DFT results

A neutral vacancy on the Pd sublattice (site 3 of 3) in tetragonal Ca2Pd3AuSi4 (P-4m2) (supercell size: 40 atoms) was studied in HSE06, where its electronic density of states near the Fermi level (within about 0.4 eV) equals 0.381 states/eV per atom.

Within GGA-PBEsol, a neutral Al-on-Cu antisite (13-fold site) in IrAgCu2Al4 (P3m1) (32-atom cell, from the pure elements) is found to have an E_form of 0.29 eV.

A neutral Pb vacancy in Tl2PbHfSe4 (C2/c) (32-atom cell) was studied in HSE06, where its calculated widest gap in the density of states around E_F equals 1.071 eV and its calculated energy separation between the highest filled and lowest empty states equals 0.000 eV.

hexagonal Sc12Ir2Te3Se (P-6) was studied in GGA-PBEsol, where its electronic density of states near the Fermi level (within about 0.4 eV) equals 1.030 states/eV per atom and its excess enthalpy over a mechanical mixture of P-62m Sc6IrTe2 and P-62m Sc6IrSe2 equals 5.980 meV atom⁻¹.

A neutral vacancy on the Ge sublattice (4-fold site) in tetragonal Sr2Mg4InGe3 (P-4m2) (supercell size: 30 atoms) was studied in HISS, where its electronic density of states near the Fermi level (within about 0.4 eV) equals 0.211 states/eV per atom.

A nanosheet of rhombohedral MoSSe (R3m) (4-layer) was studied in HSE06+D3, where its calculated E_g (direct) equals 2.018 eV and its direction-averaged hole mass m_h (harmonic mean) equals 0.845 m₀.

Within r²SCAN+D3(BJ), an In dopant on a Ge site in tetragonal GeS2 (P4_2/nmc) (site fraction 1/18) is found to have a cell length a of 3.485 Å, a c-axis length of 11.08 Å, a mean distance between the dopant and its 4 nearest neighbours of 2.446 Å and a ΔV/V (per-atom volumes) of 1.210 %.

The (100) surface of CoPdP (P4/nmm) (5.3 Å film) was studied in r²SCAN, where its electronic density of states near the Fermi level (within about 0.2 eV) equals 0.520 states/eV per atom.

Within HSE06, a neutral B interstitial in PdAu3Cu2In3 (P-62m) (27-atom cell) is found to have an electronic density of states near the Fermi level (within about 0.4 eV) of 0.234 states/eV per atom.

Within MGGAC, gamma-GaSe (R3m) is found to have a calculated widest gap in the density of states around E_F of 1.973 eV and a calculated energy separation between the highest filled and lowest empty states of 1.973 eV. Experimentally, GaSe (R3m) has a band gap of 2.1 eV (Photoluminescence).

Within HSE06+D3, a nanosheet of monoclinic ordered SnSe1.5Te0.5 (Pm) (number of layers: 1) is found to have a cleavage energy of 0.22 J/m².

triclinic Zn5Te2SSe2 (P1) was studied in HSE06, where its calculated widest gap in the density of states around E_F equals 2.357 eV and its calculated energy separation between the highest filled and lowest empty states equals 2.357 eV.

Within HSE06, a S dopant on a Br site (next to 2 Tl) in monoclinic Cs2Tl3Br5 (C2/m) (site fraction 1/15) is found to have a calculated widest gap in the density of states around E_F of 1.935 eV, a calculated energy separation between the highest filled and lowest empty states of 1.202 eV, a cell spin magnetic moment of 1 Bohr magnetons and a largest local magnetic moment (spin contribution) of 0.457 Bohr magnetons.

A Se dopant on a S site in tetragonal MgAg2GeS4 (I-4) (site fraction 1/16) was studied in r²SCAN+D3(BJ) (remark: doubtful: it includes the strain energy of another functional's geometry), where its substitutional energy equals 0.39 eV.

A neutral vacancy on the O sublattice in rhombohedral AcScO3 (R-3c) (vs. pure elements, 40 atoms/cell) was studied in GGA-PBEsol, where its E_form equals 6.38 eV.

A Ti dopant on a Cr site in tetragonal CrCuAl2 (P4/mmm) (site fraction 1/8) was studied in GGA-PBEsol, where its electronic density of states near the Fermi level (within about 0.4 eV) equals 0.516 states/eV per atom, its spin polarization ratio near the Fermi energy equals 10.08 %, its cell spin magnetic moment equals 8.1 Bohr magnetons and its largest local magnetic moment (spin contribution) equals 1.666 Bohr magnetons.